Experiment gives unstrained SiC (F-43m) a volume of 10.35 Å³/atom (diffraction). Within EDIP (force field), 3C-SiC ((111) biaxial strain, ε = -3%) is found to have a volume of 9.9 Å³/atom.
hexagonal LaCd2 (space group P6/mmm, no. 191) was studied in r2SCAN, where its formation energy equals -0.42 eV/atom.
monoclinic YScGaN3 (space group Pm, no. 6) was studied in r2SCAN, where its electron effective mass equals 0.41 m_e.
Pb2HfSnO6 (space group P4/m) was studied in PBEsol, where its volume equals 13.6 Å³/atom.